Crystal; Symmetry; Case; measured; Theory; Calculated band-gap energy [eV]
GeSc2Se2Te2; Imm2; (010) surface, 8.6 Å film; -; LDA; 0.51
α-GeSe; Pnma, no. 62; sheet, 2 layers thick; GeSe (Pnma): band gap 1.26 eV (nanostructure, 4 layers, diffuse reflectance); LDA; 1.02